- TaAs (space group Fm-3m, cubic): PET-OMAD-S (machine-learned potential) bulk modulus 165 GPa
- Hf2Zr2N3 (space group R3m, rhombohedral), uniaxial [0001] strain of -1.6%: PBEsol volume 13.1 Å³ per atom
- Ba4AsCl5 (space group Immm, orthorhombic): SOGGA bulk modulus 28 GPa
- BaScGa2O6 (space group R-3, rhombohedral): MACE-MPA-0 (machine-learned potential) elastic constant C44 12.94 GPa, Poisson's ratio (Hill average) 0.359, longitudinal speed of sound in a polycrystal 5.559 km/s, transverse speed of sound in a polycrystal 2.608 km/s, elastic Debye temperature 348.1 K
- Ti3Ag3Ir2 (space group R-3m, rhombohedral): r2SCAN density of states within about 0.2 eV of the Fermi level 0.892 states/eV per atom
- HgZn3S3Se (space group P3m1): PET-OMAD-S (machine-learned potential) bulk modulus 66 GPa
- VRh (space group Cmmm, orthorhombic): r2SCAN lattice constant a 5.738 Å, lattice constant b 6.701 Å, lattice constant c 2.794 Å, density 9.510 g/cm³, mean distance to the nearest neighbour 2.487 Å, shortest distance from V to its first shell of neighbours 2.340 Å
- Si3As4 (space group P-43m, cubic): PBEsol volume 21.2 Å³ per atom
- TaNiGe (space group P-62m, hexagonal): TPSS (remark: doubtful: it includes the strain energy of another functional's geometry) formation energy -0.40 eV per atom
- Ta2B (space group I4/mcm, tetragonal), +1.5% equibiaxial strain in (001): r2SCAN volume 13.9 Å³ per atom [experiment: unstrained Ta2B (I4/mcm): volume 13.56 Å³/atom (diffraction)]
- LuInSc2Tl4Se8 (space group C2/m, monoclinic), at 0.5 gigapascals: TASK computed band gap 0.27 eV
- cubic BaTiO3 (space group Pm-3m, cubic), +4.5% shear deformation between [001] and [110]: PBEsol energy relative to the unstrained cell 9.918 meV/atom, shear stress 5.640 GPa